Simulation summary

According to r2SCAN, the Ba3Sn2(102) surface (P43212) (top layer Ba, then Ba and 2 Ba, from the bulk band edges) has an ionization energy of 2.25 eV. According to r2SCAN, 6H-perovskite Ba3ZnSb2O9 has an atomic volume of 14.4 Å³ per atom. When Ba3ZnSb2O9 (P63/mmc) is measured, the volume is 14.29 Å³/atom (diffraction). According to HSE06, F on O's site in KCa4(BO3)3 (Ama2) (site 4b at 0.25 0.03 0.59) has a (+1/-1) thermodynamic transition level above the valence band edge of 5.16 eV and a (+1/-1) thermodynamic transition level below the conduction band edge of 1.33 eV. According to r2SCAN, a dilute Ag dopant in Ti2CN (P4/mmm) (remark: it replaces Ti) has a solution energy referenced to the solute chemical potential at saturation of 4.96 eV and a volume change of the host lattice of 6.4 Å³ per solute atom.